Y3Pd2 [R-3] by r²SCAN => net magnetization 0.0 μB per atom
Er₂Mg₂Ru [I4/mmm, #139] by r²SCAN => elastic shear modulus 33 GPa, Young's modulus of elasticity 83 GPa
GaNaP₂Sn [R3m, #160] by r2SCAN+rVV10 => net magnetization 0.0 μB per atom
Al₅Rh₆Zn(001) surface [Immm, #71] by r²SCAN (remark: on the Rh2ZnAl side of (001), nearest to Al and Rh) => r2SCAN E_act for surface dissociation of H₂O (gas-phase initial state) 0.16 eV, r2SCAN H₂O* dissociation barrier 0.55 eV, transition-state (TS) energy for H₂O splitting at the r2SCAN level 0.16 eV, r2SCAN dissociative adsorption energy of H₂O (adjacent fragments) -0.90 eV
NiO₃Te [P6₃, #173] by r2SCANh => largest atomic magnetic moment 1.69 μ_B, spontaneous magnetization 0.00 T, FM stabilisation energy against the most favourable competing order -2 meV per magnetic atom; vs lab value: NiO3Te (Pnma): ordered moment = 1.88 μB (for Ni, along b, 2.5 K, neutron powder diffraction)
Ge₂₀Si₃ [Pm3̄n, #223] by r²SCAN => E_f 0.1 eV/atom
Br₂Pd₂Se [I4̄m2, #119] by r²SCAN => elastic shear modulus 7 GPa, Young's modulus of elasticity 19 GPa
Si₇C₇H [P3̄m1, #164] by r2SCAN+rVV10 => E_exf per unit area 20.5 meV/Å^2
ordered W₁.₅Mo₁.₅Al(101̄4) surface [R32, #155] by r²SCAN => γ_surf 3.1 J m-2
BrH₅K₉Sb₃ [P1, #1] by HSE => computed band gap 2.6 eV
Al₂Na₃O₁₂V₃ [Ia3̄d, #230] by GGA-PBEsol => elastic shear modulus 60 GPa, Young's modulus of elasticity 150 GPa
ordered Rb₀.₅Na₀.₅In₀.₅Al₀.₅F₃ [F4̄3m, #216] by r2SCAN+rVV10 => mass per unit volume 4.34 g/cm³, E_coh 4.57 eV/atom
AlN₃Ta₂ [P6₃/mmc, #194] by r²SCAN => mass per unit volume 12.08 g/cm³, energy above the convex hull of competing phases 80 meV atom⁻¹, E_coh 7.01 eV/atom, density of states at the Fermi energy 0.01 per eV per atom
ordered In₀.₇₅Ga₀.₂₅N [I4̄2m, #121] by r2SCAN+rVV10 => bulk modulus B0 156 GPa
Zr3Ru2OsB3 [P2/m], (20-1) surface by r²SCAN => E_vac − EF 4.2 eV
As₅Gd₅O₂Sr₂ [I4/mmm, #139] by r²SCAN (remark: the magnetic order is undecided) => net magnetization 0.0 μB per atom
TlReO4 [Pbcn], (111) surface by r2SCAN+rVV10 => γ_surf 0.2 J m-2
KHf2As3 [P-3m1] by r2SCAN+rVV10 => bulk modulus B0 64 GPa
As₇Cu₃LiO₃₂SSr₈ [Pm, #6] by r2SCAN+U => bulk modulus B0 61 GPa
Ge₂Mn₆Rb [P4/mmm, #123] by r²SCAN (remark: the magnetic order is undecided) => largest atomic magnetic moment 3.93 μ_B, spontaneous magnetization 0.00 T, magnitude of the spin polarisation P at the Fermi energy 0.00 %
S₆Ti₃Tl [C2/m, #12] by r²SCAN => E_f -1.4 eV/atom
CuN₄O₁₂Pd [P2₁, #4] by r2SCAN+U+rVV10 => mass per unit volume 2.98 g/cm³, energy above the convex hull of competing phases 19 meV atom⁻¹
HfO₁₂Pb₂PtSn₂ [P2/c, #13] by HSEsol => volume per atom 12 Å³/atom
N₄Sc₅Zr [F222, #22] by r2SCAN+rVV10 => mass per unit volume 4.41 g/cm³, energy above the convex hull of competing phases 40 meV atom⁻¹, E_coh 6.40 eV/atom, density of states at the Fermi energy 0.31 per eV per atom